DFT (r2SCAN) predicts that orthorhombic Ca2Pt2Hg (space group Immm) has a mean atomic volume of 22.3 Å³ per atom.
Experiment gives NaMgSb (P4/nmm) a volume of 27.57 Å³/atom (diffraction). HSE06+D3 predicts that NaMgSb (space group Pnma) has a mean atomic volume of 24.4 Å³ per atom.
DFT (r2SCAN) gives tetragonal LaAuPb5 (space group P4/mmm) a formation enthalpy of -0.26 eV atom⁻¹.
hybrid DFT (HSE06) predicts that rhombohedral CaAl2P2 (space group R-3m) has a computed band gap of 0.80 eV.
PBEsol, for the best-conducting or the mean polarisation gives hexagonal BaMg3Al2 (space group P6/mmm) (wavelength: 250, thickness: 10) a lowest plasmon energy for the most conductive or the average polarisation of 10.19 eV.
DFT (PBEsol) predicts that tetragonal IrCuBe2 (space group P4/mmm) has a ρ(300 K) for 8 nm × 8 nm wire of 19.4 μΩ cm.
When RhSb (Pnma) is measured, the volume is 18.23 Å³/atom (diffraction). DFT (r2SCAN) predicts that MnP-type RhSb has a mean atomic volume of 18.6 Å³ per atom.
DFT (r2SCAN) predicts that orthorhombic SrGeH (space group Cmcm) has a logarithmic average phonon frequency ω_log of 11.0 meV, a r2SCAN London penetration depth λL in the clean limit of 68 nm, a ξ0 (clean limit, r2SCAN) of 369 nm, a spread of SC gap Δ(k) over the FS, r2SCAN of 55 % and a λ⟨ω²⟩ (r2SCAN) of 325 meV².
DFT (r2SCAN) predicts that rhombohedral tantalum dihydride (space group R3m) has a highest zone-centre vibrational wavenumber excluding the longitudinal-optical (LO) shift of 1568 cm^-1, a minimum optical vibrational frequency of 99 cm^-1 and a H vibrational wavenumber (in phase with its own images) of 1252 cm^-1.
As measured, Li2GeTeO6 (R3) has a band gap of 4.65 eV (powder, diffuse reflectance). hybrid DFT (HSE06) predicts that rhombohedral Li2GeTeO6 (space group R3) has a computed smallest valence-to-conduction band separation at the same k-point of 5.16 eV.
r²SCAN+rVV10 predicts that Cs2SnH2F4 (space group I4/mmm) has a mean atomic volume of 20.2 Å³ per atom.
r²SCAN+rVV10 predicts that rhombohedral NaBiNb2S4 (space group R-3m) has a degree of current spin polarization (negative when minority-spin dominated) of 0.0 %.
a relaxation time of 10 fs in r²SCAN with spin-orbit coupling gives rhombohedral scandium(III) chloride (space group R-3) (temperature: 600, doping: 21) a doping-optimized n-type power factor at 600 K for a 10 fs scattering time of 24.4 μW/(cm K²) and a maximum p-type power factor at 600 K (τ = 10 fs) of 18.6 μW/(cm K²).
DFT (r2SCAN) predicts that cubic Fe2RuAl (space group F-43m) has a mean atomic volume of 12.8 Å³ per atom.
r²SCAN+rVV10 predicts that GeTeSe (space group I212121) has a magnetization M of 0.00 μ_B/atom.
hybrid DFT (HSE06) predicts that trigonal LaCuZnSb2 (space group P3m1) has a computed band gap of 0.00 eV.